DFT results

Task: estimate the N12-SX result for an isolated sheet of monoclinic MgSb2F8 (#12) (thickness 1 layer).
Answer: theoretical smallest valence-to-conduction band gap at the same k-point 6.573 eV

Q: What does mBEEF give for monoclinic Fr2Zn2Te3(010) (#12) (thickness t = 6.7 Å) (remark: doubtful: the cell's symmetry or starting geometry may have kept it from a lower structure)?
A: The theoretical smallest valence-to-conduction band gap at the same k-point is 1.851 eV.

Task: estimate the HSE12s result for orthorhombic CdSnHg2Se4 (#31).
Answer: theoretical smallest valence-to-conduction band gap at the same k-point 1.530 eV

Q: What does rev-vdW-DF2 give for a sheet of Tl2O (R-3m) (1 layer)?
A: The theoretical smallest valence-to-conduction band gap at the same k-point is 0.997 eV.

Q: What does r2SCAN give for trigonal BaRhBiO6(11-20) (#149) (thickness t = 5.4 Å)?
A: The theoretical smallest valence-to-conduction band gap at the same k-point is 0.505 eV.

Q: What does HSE06 give for perovskite lanthanum yttrium oxide?
A: The theoretical smallest valence-to-conduction band gap at the same k-point is 6.351 eV.

Task: estimate the HSE06 result for the (010) surface of Bi2S2Se (Immm) (8.3 Å film).
Answer: theoretical smallest valence-to-conduction band gap at the same k-point 1.364 eV

Task: estimate the HISS result for monoclinic SrCa5Se6(010) (#12) (thickness t = 12.6 Å).
Answer: theoretical smallest valence-to-conduction band gap at the same k-point 3.121 eV

Task: estimate the HSEsol+SOC result for orthorhombic hafnium oxide (#60).
Answer: theoretical smallest valence-to-conduction band gap at the same k-point 6.343 eV
Experiment gives HfO2 (monoclinic, P21/c) a smallest direct gap of 5.61 eV (powder, 300 K, diffuse reflectance).

Task: estimate the HSE06 result for monoclinic AgTeI (#12).
Answer: theoretical smallest valence-to-conduction band gap at the same k-point 1.249 eV

Q: What does HSE06+D3 give for an isolated sheet of monoclinic HfPtS3Se (#6) (thickness 1 layer)?
A: The theoretical smallest valence-to-conduction band gap at the same k-point is 2.101 eV and the mh* (harmonic average over directions) is 0.566 m_0.

Q: What does HSEsol give for the (100) facet of okayamalite (Ca2B2SiO7) (thickness t = 3.5 Å)?
A: The theoretical smallest valence-to-conduction band gap at the same k-point is 5.632 eV.

Task: estimate the r2SCAN result for hexagonal MgCuAs(11-20) (#186) (thickness t = 4.1 Å).
Answer: theoretical smallest valence-to-conduction band gap at the same k-point 0.451 eV

Task: estimate the HSE12s result for the (001) surface of TlPO3 (P21/c) (6.0 Å film).
Answer: theoretical smallest valence-to-conduction band gap at the same k-point 5.333 eV

Task: estimate the GW (G₀W₀@r2SCAN) result for the (100) surface of HfTiS4 (P21) (11.6 Å film).
Answer: theoretical smallest valence-to-conduction band gap at the same k-point 1.672 eV

Q: What does PBEsol give for the (110) surface of half-Heusler TiNiGe (F-43m) (11.9 Å film)?
A: The theoretical smallest valence-to-conduction band gap at the same k-point is 0.200 eV.

Task: estimate the sX-LDA result for the (100) surface of BeZn2SSe2 (Imm2) (3.8 Å film).
Answer: theoretical smallest valence-to-conduction band gap at the same k-point 3.532 eV

Q: What does HSE06 give for orthorhombic PbHg4Se5 (#44)?
A: The theoretical smallest valence-to-conduction band gap at the same k-point is 1.252 eV.

Q: What does HSE06 give for tetragonal barium copper sulfur fluoride(100) (#129) (thickness t = 16.1 Å)?
A: The theoretical smallest valence-to-conduction band gap at the same k-point is 2.682 eV.
In the lab, bulk BaCuSF (P4/nmm) shows an optical gap of 3.2 eV (at about 300 K).

Task: estimate the HSE06 result for a thin film exposing the (100) face of strontium trisulfide (approx. thickness 13 Å, Te instead of the outermost S).
Answer: theoretical smallest valence-to-conduction band gap at the same k-point 2.066 eV

Task: estimate the r2SCAN result for orthorhombic strontium peroxide(001) (#71) (thickness t = 9.7 Å).
Answer: theoretical smallest valence-to-conduction band gap at the same k-point 2.379 eV

Q: What does r2SCAN+rVV10 give for a sheet of Zr2SSe3 (Pmn21) (4 layers)?
A: The theoretical smallest valence-to-conduction band gap at the same k-point is 0.676 eV.

Task: estimate the HSE06 result for orthorhombic Cs2RbI3(100) (#71) (thickness t = 8.0 Å).
Answer: theoretical smallest valence-to-conduction band gap at the same k-point 4.098 eV

Q: What does HSE06 give for orthorhombic Rb2TlBr3(001) (#71) (thickness t = 21.5 Å)?
A: The theoretical smallest valence-to-conduction band gap at the same k-point is 4.579 eV.